Simulation summary

| Crystal | Symmetry | System | Theory | Result | experiment |
|---|---|---|---|---|---|
| MoS3SeTa | P-6m2 | with the lattice vectors of MoReS3Se | PBE+D3(BJ) | maximum atom-resolved spin moment 0.104 Bohr magnetons | - |
| ordered Mg0.5Zn0.5O | R-3m | uniaxial strain ε = -3% along [0001] | GW (G0W0@PBE) | calculated E_g 4.71 eV | Mg0.5Zn0.5O (alloy, P63mc): band gap = 4.5 eV (film) |
| Na2Ni3O8Sb | R-3m | - | PBEsol | density ρ 5.000 g cm⁻³; average nearest-neighbor distance 1.996 Å; lattice parameter a 6.035 Å; cell length c 14.90 Å; average Na-site bond length (4 nearest neighbors) 2.145 Å | - |
| orthorhombic tridymite (O2Si) | C2221 | - | PBE | volume 15.7 A^3/atom | volume = 15.08 Å³/atom (diffraction) |
| O2TeY2 | I4/mmm | +2% isotropic strain within the (001) plane | PBEsol | total (electronic + ionic) dielectric constant 28.0 | - |
| Fe2Mn | P-3m1 | +1.5% isotropic strain within the (10-10) plane | revTPSS | total magnetic moment per atom 1.81 μB/atom | - |
| cubic perovskite O3RuSr | - | - | PBEsol | isotropic Poisson ratio (VRH) 0.309; longitudinal acoustic velocity (polycrystalline average) 6.625 km s⁻¹; speed of sound (shear waves, polycrystal) 3.483 km s⁻¹; θ_D from elastic constants 507.1 K | O3RuSr (Pnma): Poisson's ratio = 0.343 (polycrystal, 97% dense, ultrasonic pulse-echo), longitudinal speed of sound = 6.312 km/s (polycrystal, 295 K, experimental column of Table IV), transverse speed of sound = 3.08 km/s (at 97% of the theoretical density, at room temperature, by ultrasonic pulse-echo, on a sintered polycrystal), Debye temperature = 448 K (polycrystal, from elastic constants, speeds of sound) |
| BiAs3Se2Te4 | Imm2 | - | PET-OMAD-S (machine-learned potential) | enthalpy of formation 0.00 eV per atom | - |